Calculated properties

We ran r2SCAN+rVV10 on the (010) facet of Ni₅Mg (#65) (10.7 Å slab) and found that its work function Φ is 4.74 eV.

We ran rev-vdW-DF2 on the (100) facet of SnPd₂Ti (#139) (8.5 Å slab) and found that its work function Φ is 4.43 eV.

We ran hybrid DFT (HSE06) on the (101̄0) facet of GaPd₂Sr (#194) (7.5 Å slab) and found that its work function Φ is 3.18 eV.

We ran TM on the (001) facet of PtTi (#62) (5.4 Å slab) and found that its work function Φ is 4.20 eV.

When the (110) facet of InCuPdTi (#216) (8.9 Å slab) is calculated with hybrid DFT (HSE06), the work function Φ is 4.31 eV.

We ran DFT (LDA) on the (110) surface of ScRu2Bi (Fm-3m) (4.5 Å film) and found that its work function Φ is 3.45 eV.

We ran DFT (PBEsol) on the (100) facet of ZnIr₃ (#139) (3.8 Å slab) and found that its work function Φ is 5.04 eV.

We ran vdW-DF3-opt1 on the (100) facet of AlPt₂Sc₃ (#71) (7.1 Å slab) and found that its work function Φ is 3.66 eV.

When the (110) surface of RuPtZnAl (F-43m) (4.2 Å film) is calculated with r2SCAN+SOC, the work function Φ is 4.78 eV.

We ran BEEF-vdW on the (111) facet of cesium hexabromotungstate(IV) (Cs₂WBr₆) (#225) (12.2 Å slab) and found that its work function Φ is 4.25 eV.

We ran hybrid DFT (HSE06) on a (010) film of NbW2Mo (about 9 Å thick (on the ordered crystal's own axes), with Ta for the outermost Mo) and found that its work function Φ is 4.80 eV.

When a (100) surface slab of MoZrHf (roughly 8 angstroms thick) is calculated with hybrid DFT (HSE06), the work function Φ is 3.24 eV.

When the (11-20) surface of BaCu (R-3m) (8.7 Å film) is calculated with DFT (PBEsol), the work function Φ is 2.57 eV. As measured, BaCu (P63/mmc) has a work function of 2.5 eV.

When the (001) facet of NiScP (#62) (3.5 Å slab) is calculated with hybrid DFT (HSE06), the work function Φ is 2.66 eV.

We ran hybrid DFT (HSE06) on a 2D sheet of Hf₃Se₂ and found that its work function Φ is 3.88 eV.

We ran DFT (r2SCAN) on the (112̄0) facet of AlPtLa₂ (#160) (13.6 Å slab) and found that its work function Φ is 3.20 eV.

We ran hybrid DFT (HSE06) on the (110) facet of GaCuHfSc (#216) (6.9 Å slab) and found that its work function Φ is 3.99 eV.

When the (101) facet of Cu₇Ag₂ (#139) (10.9 Å slab) is calculated with DFT (r2SCAN), the work function Φ is 4.34 eV.

We ran DFT (LDA) on the (110) surface of Y2RuNi (P4/mmm) (4.7 Å film) and found that its work function Φ is 2.94 eV.

When the (100) facet of RuRb₂Cl₅Br (#107) (14.1 Å slab) is calculated with WC, the work function Φ is 5.60 eV.

We ran DFT (PBEsol) on a (110) film of MgY2Sc (about 7 Å thick, with Ag for the outermost Mg) and found that its work function Φ is 3.02 eV.

We ran BEEF-vdW on the (110) facet of NbTiCN (#109) (4.6 Å slab) and found that its work function Φ is 3.94 eV.

When the (0001) facet of heazlewoodite-type nickel subselenide (14.2 Å slab) is calculated with hybrid DFT (HSE06), the work function Φ is 5.43 eV.

When the (001) surface of NiCr2S4 (C2/m) (15.4 Å film) is calculated with DFT (PBEsol), the work function Φ is 5.23 eV.

We ran SG4 on the (010) facet of Sc₆PAs₅ (#12) (17.1 Å slab) and found that its work function Φ is 4.14 eV.

When the (110) surface of MnFe3PtNi3 (P4mm) (9.2 Å film) is calculated with hybrid DFT (HSE06), the work function Φ is 4.44 eV.

We ran DFT (r2SCAN) on the (100) surface of Sc5Co2In4 (Pbam) (3.7 Å film) and found that its work function Φ is 3.30 eV.

When the (001) facet of HfAs (#63) (10.9 Å slab) is calculated with DFT (PBEsol), the work function Φ is 3.21 eV.

When a 2D sheet of Sn₂Te₃ (#62) (1 monolayer) is calculated with vdW-DF3-opt2, the work function Φ is 5.14 eV.

When the (100) surface of BaCoSi2 (Pmmn) (7.7 Å film) is calculated with DFT (PBEsol), the work function Φ is 3.05 eV.

When the (110) facet of Mn₂VAs (#225) (8.0 Å slab) is calculated with DFT (PBEsol) (remark: doubtful), the work function Φ is 4.48 eV.

When the (111) facet of Al₂Ir₆B (#225) (9.1 Å slab) is calculated with DFT (r2SCAN), the work function Φ is 5.40 eV.